| crystal | symmetry | theory | result | observed |
|---|---|---|---|---|
| TlMgUBr6 | P-31c | r²SCAN+U shifted to the HSE06 gap | refractive index at 589 nm (E ⊥ c) 1.94; refractive index n in the crystallographic c direction at λ = 589 nm 1.92 | - |
| CsCl-type LaCd | Pm-3m | r2SCAN | volume per atom 30.4 Å³ per atom | volume 29.89 Å³/atom (diffraction) |
| NaGaSi2O6 clinopyroxene | - | r²SCAN with spin–orbit coupling | VB spin splitting 0.00 meV; VB spin-splitting coefficient α 0.00 eV Å; CB spin splitting 0.00 meV; k-linear conduction-band spin-splitting coefficient 0.00 eV Å | - |
| Ti2CuGa2 | P4/mbm | r2SCAN | ε′(633 nm) 2.5; absorptive part ε2 of the complex permittivity for 633 nm light 24 | - |
| Hf2TaCo2 | Immm | r2SCAN | N(EF) including spin-orbit coupling 0.82 per eV per atom; cohesive energy Ec including the spin-orbit interaction 5.95 eV/atom | - |
| Ti6PdSe2 | P-62m | r2SCAN | volume per atom 16.2 Å³ per atom | - |
| Co8In | I4/mmm | r2SCAN | position of the reflectivity dip 430 nm; R_min at the reflectivity dip 53 % | - |
| RbTl3Np2Se6 | C2/m | r²SCAN+rVV10 shifted to the HSE06 gap | RI at 589 nm (vibration direction 38° from a) 2.76; b-axis refractive index at 589 nm 2.91; refractive index at 589 nm at 51° to the c axis 3.03 | - |
| LaCuNb2O7Cl | P4/mmm | r2SCAN | nearest-neighbour Nb–O distance 1.78 angstrom; nearest-neighbour Cu–O distance 1.82 angstrom; nearest-neighbour La–O distance 2.66 angstrom; nearest-neighbour Cu–Cl distance 2.73 angstrom | - |
| double perovskite Cs2AgCrBr6 | - | r²SCAN+U+rVV10 | average Bader charge of Cs 0.85 e; average Bader charge of Ag 0.60 e; average Bader charge of Cr 1.48 e; average Bader charge of Br -0.63 e | - |
| Y2ScZrSb4 | P2/m | r²SCAN+rVV10 | nearest-neighbour Sc–Sb distance 2.94 angstrom; nearest-neighbour Zr–Sb distance 2.94 angstrom; nearest-neighbour Y–Sb distance 3.06 angstrom | - |
| Mn3TiO8 | P63mc | r²SCAN+U | rate of change of the band gap with pressure 22.4 meV/GPa; calculated hydrostatic deformation potential of the gap (dE_g/dlnV) -3.29 eV; calculated volume deformation potential of the minimum direct band gap -3.95 eV; volume scaling exponent of the magnetic moment 0.49; hydrostatic bulk modulus 147 GPa | - |